| Compound | Space group | System | Theory | Remark | Result | experimental value |
|---|---|---|---|---|---|---|
| Pb2Zn3S2Se3 | Imm2 | - | B3LYP | - | theoretical lowest direct bandgap 2.057 eV | - |
| SrLiSeF | P4/nmm | - | LC-ωPBE | - | theoretical lowest direct bandgap 8.920 eV | - |
| CdSiN2 | I-42d | +1.2% biaxial strain in the (001) plane | HSE06 | - | theoretical lowest direct bandgap 3.606 eV; E(ε) − E(0) 2.228 meV per atom; mean biaxial stress (tension positive) 2.554 GPa | - |
| monoclinic InNbO4 | - | -1% biaxial strain parallel to (001) | GLLB-SC | - | theoretical lowest direct bandgap 6.021 eV | - |
| MgGa2SSe3 | P1 | -1% axial strain in the [001] direction | PBEsol | - | theoretical lowest direct bandgap 1.982 eV | - |
| C6H10O3 | P3_2 | external pressure of 2 GPa | HSE06+D3(BJ) | - | theoretical lowest direct bandgap 6.267 eV | - |
| Rb4ZrTiBi4 | I222 | - | HSE06 | - | theoretical lowest direct bandgap 0.651 eV; shear modulus (VRH average) 5.95 GPa; E_Hill 15.77 GPa; Poisson's ratio (Voigt–Reuss–Hill average) 0.325; polycrystalline longitudinal sound velocity 2.160 km s⁻¹; polycrystalline transverse sound velocity 1.101 km s⁻¹ | - |
| C18H10Br2O2S2 | P2_1/c | - | HSE06+D3(BJ) | - | theoretical lowest direct bandgap 1.917 eV; direction-averaged hole mass mh (harmonic mean) 4.501 m_0 | - |
| TeSe3O8 | Pm | +2% uniaxial strain along [010], other dimensions held | HSE06+D3(BJ) | - | theoretical lowest direct bandgap 4.844 eV; optical transition energy (median) 8.095 eV | - |
| GaAl6BN8 | P3m1 | on the lattice of InAl6BN8 | HSE06 | - | theoretical lowest direct bandgap 4.564 eV; direction-averaged hole mass mh (harmonic mean) 0.714 m_0 | - |
| Cd2Hg2Te3S | P1 | -2% axial strain in the [001] direction | HSE03 | - | theoretical lowest direct bandgap 0.544 eV | - |
| Li3PSe4 | Pmn2_1 | -0.8% biaxial strain parallel to (010) | PBEsol | - | theoretical lowest direct bandgap 1.873 eV | - |
| MgAl2O4 spinel | Fd-3m | +1.5% axial strain along [111] at fixed cross-section | AM05 | - | theoretical lowest direct bandgap 5.173 eV | - |
| ordered PdSe0.5S1.5 | P2_1 | -1.6% biaxial strain parallel to (001) | HSE06 | - | theoretical lowest direct bandgap 1.794 eV | - |
| orthorhombic tridymite (SiO2) | C222_1 | +5.4% shear, axes [001] and [100] | r2SCAN | - | theoretical lowest direct bandgap 6.304 eV | unstrained SiO2 (P42/mnm): optical gap 8.75 eV (single crystal, 290 K, optical absorption threshold) |
| SnC2N2Se2 | P-1 | at 1 GPa | HSE06 | - | theoretical lowest direct bandgap 2.881 eV | - |
| LiYbO2 | R-3m | - | HSEsol | 4f levels left out | theoretical lowest direct bandgap 6.869 eV; direction-averaged hole mass mh (harmonic mean) 1.547 m_0 | - |
| SnGe3S2TeSe | Cm | external pressure of 0.5 GPa | HSE06 | - | theoretical lowest direct bandgap 0.317 eV | - |
| Na2InBiI6 | R3 | -1% biaxial strain parallel to (0001) | B3PW91 | - | theoretical lowest direct bandgap 2.625 eV | - |
| Mg6S5Se | R3m | - | HSE06 | - | theoretical lowest direct bandgap 3.856 eV | - |
| TlInB2O6 | R-3 | - | MS2 | - | theoretical lowest direct bandgap 2.464 eV | - |
| BaAl2ZrO6 | R32 | on the lattice of BaAl2TiO6 | SCAN | - | theoretical lowest direct bandgap 3.452 eV | - |
| MgNbOsAl | F-43m | - | HSE06 | - | theoretical lowest direct bandgap 1.581 eV | - |
| CdIn2SiO6 | R3 | - | r2SCAN0 | - | theoretical lowest direct bandgap 4.079 eV | - |
| C5H12N2S | P2_1/c | - | HSEsol | - | theoretical lowest direct bandgap 5.103 eV; direction-averaged hole mass mh (harmonic mean) 3.190 m_0 | - |
| InSnO3 | P-31m | -0.8% biaxial strain in the (0001) plane | PBEsol | - | theoretical lowest direct bandgap 1.263 eV | - |
| B2SbAs | Cm | - | PBEsol0 | - | theoretical lowest direct bandgap 1.913 eV | - |
| Rb3TcO4 | I-42m | +2% axial strain along [100] at fixed cross-section | HSE06 | - | theoretical lowest direct bandgap 2.561 eV; E(ε) − E(0) 1.431 meV per atom; σ (uniaxial, tension positive) 1.245 GPa | - |
| ordered Ge0.9Si0.1 | I-4 | - | HSE06 | - | theoretical lowest direct bandgap 1.112 eV | - |
| MgCdZn5O7 | R3m | - | SG4 | - | theoretical lowest direct bandgap 0.414 eV | - |
| Rb2Sn2SbBi | P3m1 | - | PBEsol+D3(BJ) | - | theoretical lowest direct bandgap 0.277 eV | - |
| Ba3Lu2Se6 | I4/mmm | - | DD-PBE0 | - | theoretical lowest direct bandgap 2.133 eV | - |